First-principles data

Within hybrid DFT (HSE06), Rb3TbF6 (space group R3) (remark: 4f levels left out) is found to have a computed minimum direct band gap of 8.27 eV.
Within DFT (r2SCAN), HgIn2Se2 (space group P-6m2) is found to have a magnetic moment of 0.00 μ_B/atom.
NaAgTiF6 (space group P312) was studied in r²SCAN+rVV10, where its atomic volume equals 13.4 Å³ per atom.
Within r²SCAN, static, by perturbation theory, TiP2S6 (space group Fdd2) is found to have a powder-averaged static SHG coefficient of 30.02 pm/V and a maximum co-polarised NLO coefficient d in the static limit of 47.58 pm/V.
Within r²SCAN, for the best-conducting or the mean polarisation, CaSn (space group Cmcm) is found to have an energy ħω_pl of the lowest plasma resonance (highest-conductivity or mean polarisation) of 0.76 eV.
Na9Ca3O4 (space group R-3m) was studied in DFT (r2SCAN), where its E_f equals -1.39 eV atom⁻¹.
Within r²SCAN+rVV10 with independent particles and r²SCAN+rVV10's gap, where absorption reaches 1 per μm, Rb2NiBr6 (space group I4/mmm) (remark: by direct transitions alone, 0.12 eV above the indirect gap) is found to have an E(α = 1 μm⁻¹) of 0.44 eV.
6R-lead diiodide (space group R-3m) was studied in rev-vdW-DF2, where its atomic volume equals 47.1 Å³ per atom. As measured, PbI2 (R-3m) has a volume of 41.84 Å³/atom (diffraction).
Within DFT (PBEsol), Mg6Ta2CdC (space group P-3m1) (wavelength: 532, thickness: 10) is found to have a chroma √(a*² + b*²) of 4, a solar absorptance of a flat surface of 21 %, a visible light transmittance of a 10 nm thick film of 24 % and a hyperbolic window width ΔE of 0.00 eV.
Within r²SCAN+rVV10, Bi2O3 (bismuth trioxide) (space group P-3m1) (remark: without LO-TO splitting) is found to have a highest optical phonon frequency at Γ of 433 cm^-1.
Within DFT (PBEsol), YIr3GaSi (space group C2/m) is found to have a magnetic moment of 0.00 μ_B/atom.
Within r²SCAN+rVV10, Cu3TaTe4 (copper tantalum telluride) (space group P-43m) is found to have an atomic volume of 25.7 Å³ per atom.